Computed values

When CoPt₃Ni₁₂ in P4/mmm, tetragonal is calculated with EAM (force field), the bulk modulus B is 202 GPa.
When HfTi₂N₃ in P2₁/m, monoclinic is calculated with HSEsol, the mean atomic volume is 9.9 Å³ per atom.
When SrAgSn in P6̄2m, hexagonal is calculated with HSE06, the theoretical VBM–CBM gap is 0.00 eV.
We ran r2SCAN on face-centered cubic iridium (+3% shear strain between [110] and [001]) and found that its mean nearest-neighbour distance is 2.695 Å, its shortest bond length from Ir to its first coordination sphere is 2.695 Å and its maximum distance from Ir to its first-shell neighbors is 2.753 Å.
When MoPtPdSi₃ in P4mm, tetragonal (at 20 GPa) is calculated with r2SCAN, the theoretical VBM–CBM gap is 0.00 eV.
We ran PBEsol on BaMoAsO₆ in P312, trigonal (remark: doubtful) and found that its mean atomic volume is 14.4 Å³ per atom.
We ran SevenNet-l3i5 (machine-learned potential) on WMoCo₂ in P4/mmm, tetragonal and found that its mean atomic volume is 13.1 Å³ per atom.
We ran r2SCAN-L on sodium hexafluorohafnate(IV) in Immm, orthorhombic and found that its hole effective mass mh* harmonically averaged over directions is 3.776 m₀.
When Co₂Pt₃Ni₂ in R3m, rhombohedral is calculated with PBEsol, the theoretical VBM–CBM gap is 0.00 eV.
We ran PET-OMat-S (machine-learned potential) on Mg₄NiRhPd₂Sb₄ in I222, orthorhombic and found that its minimum optical phonon frequency ω_min at the Γ point (imaginary modes negative) is 57.37 cm⁻¹.
We ran PBEsol on Mn₆FeInO₂ in Fm3̄m, cubic and found that its density of states within about 0.2 eV of the Fermi energy is 0.676 states/eV per atom, its spin polarization near the Fermi level is -25.19 % and its highest spin magnetic moment among all atomic sites is 2.884 Bohr magnetons.
When Pb₅STe₄ in Imm2, orthorhombic is calculated with LDA (remark: doubtful: it includes the strain energy of another functional's geometry), the formation energy is -0.41 eV per atom.
We ran PET-OMat-S (machine-learned potential) on Mn₃NiAl₄ in Fmmm, orthorhombic and found that its formation energy is -0.36 eV per atom.
When CoPt₃Al₂ in P4mm, tetragonal is calculated with MACE-MPA-0 (machine-learned potential), the formation energy is -0.66 eV per atom.
When tantalum(IV) sulfide in Pa3̄, cubic is calculated with MACE-MPA-0 (machine-learned potential) (remark: doubtful: it includes the strain energy of another functional's geometry), the formation energy is -0.58 eV per atom. Experimentally, TaS2 (phase not stated) has a formation enthalpy of -84.6 kcal/mol (298 K).
When Sc4IrCoPt2 in R-3m is calculated with MACE-MPA-0 (machine-learned potential), the bulk modulus B is 140 GPa.
When RuCo₅ in P6̄2m, hexagonal is calculated with r2SCAN, the C13 is 114.6 GPa, the C33 is 373.8 GPa, the C44 is 74.56 GPa, the highest spin magnetic moment among all atomic sites is 1.940 Bohr magnetons, the Poisson's ratio from the Hill-averaged bulk and shear moduli is 0.353 and the polycrystalline longitudinal sound velocity is 5.673 km/s.
When C₁₃H₁₀N₄Te₅ in C2, monoclinic (-1.5% biaxial strain in the (010) plane) is calculated with r2SCAN+D3(BJ), the mean atomic volume is 14.5 Å³ per atom.
When Ni₃Sb in P6₃/mmc, hexagonal is calculated with HSEsol, the mean atomic volume is 12.1 Å³ per atom. Measurements on Ni3Sb (Pmmn) find a volume of 13.02 Å³/atom (diffraction).
We ran r2SCAN on a two-dimensional (2D) nanosheet of ZrSnS₂Se₂ and found that its theoretical Eg (direct) is 0.773 eV.
When ZnGaF₅ in Immm, orthorhombic (+1.5% uniaxial strain along [100]) is calculated with PBEsol+D3(BJ) (remark: doubtful), the hole effective mass mh* harmonically averaged over directions is 3.073 m₀.
We ran MACE-MPA-0 (machine-learned potential) on Rh2CoNiAl4 in P4/mmm and found that its mean atomic volume is 12.7 Å³ per atom.
When cubic perovskite strontium tin oxide (+3% biaxial strain in the (111) plane, other dimensions held) is calculated with HSE03, the average electron effective mass is 0.20 m₀.
When In₂AlSbAs₂ in P3̄m1, trigonal is calculated with PET-OMAD-S (machine-learned potential), the bulk modulus B is 64 GPa.
When NbTaIr₆ in P6̄m2, hexagonal is calculated with r2SCAN, the density of states within about 0.2 eV of the Fermi energy is 0.349 states/eV per atom.
We ran BLYP on TaW₆Cu in P4/mmm, tetragonal and found that its density of states within about 0.2 eV of the Fermi energy is 0.641 states/eV per atom.
We ran MS1 on ThSnSe₃ in P2₁/m, monoclinic and found that its mean atomic volume is 28.3 Å³ per atom.
We ran r2SCAN on CsICl₆ in R3̄, rhombohedral (-4.5% biaxial strain in the (0001) plane) (remark: doubtful: two programs disagree under PBEsol) and found that its spectral reflectance at 589 nm is 20.36 %.
When Sn₅SSe₅Te₄ in P3m1, trigonal (+2% biaxial strain in the (0001) plane) is calculated with HSE06+D3(BJ), the theoretical VBM–CBM gap is 0.00 eV.
When PtCo₂CuRuAl₅ in Cm, monoclinic is calculated with PBEsol, the density of states within about 0.2 eV of the Fermi energy is 0.596 states/eV per atom.
We ran PET-MAD-S 1.6 (machine-learned potential) on Ta₂Au₃ in I4/mmm, tetragonal and found that its C44 is 74.45 GPa, its Poisson's ratio from the Hill-averaged bulk and shear moduli is 0.342, its polycrystalline longitudinal sound velocity is 3.627 km/s, its shear sound speed (polycrystalline) is 1.777 km/s and its Debye temperature ΘD from the average sound velocity is 229.5 K.
We ran HSE06 on SiC in P-4m2 (-0.5% biaxial strain in the (001) plane) and found that its theoretical VBM–CBM gap is 0.00 eV. Experimentally, unstrained SiC (4H, P63mc) has a band gap of 3.27 eV (indirect).